Simulation summary

r2SCAN+rVV10 predicts that SnTe3 in P-3m1 has an average volume per atom of 32.3 A^3/atom.
r2SCAN gives Ba2MnAlN3 in P-1 an average volume per atom of 16.8 A^3/atom.
r2SCAN+U+rVV10 gives Hg2MnF6 in P-1 an average volume per atom of 14.3 A^3/atom.
PBEsol predicts that HfNbMn4 in P63mc has an average volume per atom of 13.1 A^3/atom.
r2SCAN+rVV10 gives LaBiSnO6 in P2/c an average volume per atom of 13.7 A^3/atom.
r2SCAN gives NaV4O8 in I-4 an average volume per atom of 11.0 A^3/atom.
r2SCAN+rVV10 gives Si3BP5 in P1 an average volume per atom of 17.4 A^3/atom.
r2SCAN gives PtIn2Se5 in I-4m2 an average volume per atom of 26.1 A^3/atom.
r2SCAN gives CaRuSiSe5 in P1 an average volume per atom of 24.5 A^3/atom.
r2SCAN predicts that Mn2Ir3Al3 in P4/mmm has an average volume per atom of 13.8 A^3/atom.
r2SCAN+U gives Fe21Ti9O40 in P1 an average volume per atom of 11.1 A^3/atom.
PBEsol gives TaMn2C2 in R-3m an average volume per atom of 10.3 A^3/atom.
r2SCAN+rVV10 gives PbTiO4 in Pca21 an average volume per atom of 11.7 A^3/atom.
r2SCAN+rVV10 gives Si3S7 in P1 an average volume per atom of 23.6 A^3/atom.
PBEsol gives HfNbO4 in I41md an average volume per atom of 12.1 A^3/atom.
r2SCAN gives HfTa2Sn3 in Fmmm an average volume per atom of 21.2 A^3/atom.
r2SCAN predicts that Cu5AlO4 in R-3m has an average volume per atom of 11.3 A^3/atom.
Experiment gives MnO (Fm-3m) a volume of 10.96 Å³/atom (diffraction). r2SCAN+U gives MnO in Pca21 an average volume per atom of 13.6 A^3/atom.
r2SCAN+rVV10 gives MgMoF8 in P-421m an average volume per atom of 12.6 A^3/atom.
r2SCAN predicts that PtAuO4 in R-3m has an average volume per atom of 12.9 A^3/atom.
As measured, AgI (P6mm) has a volume of 34.45 Å³/atom (diffraction). r2SCAN+rVV10 predicts that silver iodide-IV (no spin) has an average volume per atom of 31.1 A^3/atom.
r2SCAN predicts that Co3Ni4B3 in P63mc has an average volume per atom of 9.0 A^3/atom.
r2SCAN+rVV10 predicts that NaCd6Al5As4S8 in R3m has an average volume per atom of 23.8 A^3/atom.
r2SCAN predicts that Sc3O4Br in P21/m has an average volume per atom of 15.0 A^3/atom.
r2SCAN predicts that RbNaCoMnSe3 in C2/m has an average volume per atom of 27.9 A^3/atom.
r2SCAN predicts that Li2AgF6 in P21/c has an average volume per atom of 11.6 A^3/atom.
r2SCAN gives Nb2Mn3Ge in P63/mmc an average volume per atom of 14.7 A^3/atom.
r2SCAN predicts that CaC2As2 in P-1 has an average volume per atom of 19.0 A^3/atom.
r2SCAN gives V2RuRhAs2 in P-4m2 an average volume per atom of 15.9 A^3/atom.
r2SCAN+U gives Ba2CuO3 in Immm an average volume per atom of 17.1 A^3/atom.
r2SCAN predicts that ZnSi2O5 in P21 has an average volume per atom of 13.4 A^3/atom.
r2SCAN gives AgRuTaO5 in Pbam an average volume per atom of 13.0 A^3/atom.